When Ba2HfZrO6 (Fm-3m) (-3% biaxial strain in the (001) plane, other dimensions held) is calculated with MACE-MPA-0+D3(BJ) (machine-learned potential) (remark: without LO-TO splitting), the ω$_{max}$(Γ) is 872 cm^-1. When LaIn$_{2}$BiTe$_{4}$ (P2/m, #10) is calculated with DFT-r2SCAN (remark: without LO-TO splitting), the ω$_{max}$(Γ) is 134 cm^-1. We ran PET-OMat-S (machine-learned potential) on Cd$_{3}$Hg$_{2}$S$_{5}$ (I$\bar{4}$m2, #119) (remark: without LO-TO splitting) and found that its ω$_{max}$(Γ) is 271 cm^-1. We ran DFT-PBEsol on In$_{5}$AlP$_{4}$As$_{2}$ (P3m1, #156) (+2.4% biaxial strain in the (0001) plane, other dimensions held) (remark: without LO-TO splitting) and found that its ω$_{max}$(Γ) is 405 cm^-1. When cubic ZnSe (-3% uniaxial strain along [001]) is calculated with SOGGA (remark: without LO-TO splitting), the ω$_{max}$(Γ) is 215 cm^-1. Experimentally, unstrained ZnSe (zinc blende, F-43m) has a highest zone-centre phonon of 205 cm⁻¹ (powder, 300 K, Raman scattering). We ran DFT-PBEsol on Li$_{2}$HgBr$_{4}$ (P$\bar{4}$2m, #111) (remark: without LO-TO splitting) and found that its ω$_{max}$(Γ) is 335 cm^-1. When rhombohedral perovskite LaCuO$_{3}$ (-1% biaxial strain in the (10-10) plane) is calculated with PET-OMAD-S (machine-learned potential) (remark: without LO-TO splitting), the ω$_{max}$(Γ) is 542 cm^-1. We ran EAM (force field) on Mg$_{3}$Zr$_{2}$ (R$\bar{3}$m, #166) (+1% biaxial strain in the (0001) plane) (remark: without LO-TO splitting) and found that its ω$_{max}$(Γ) is 271 cm^-1.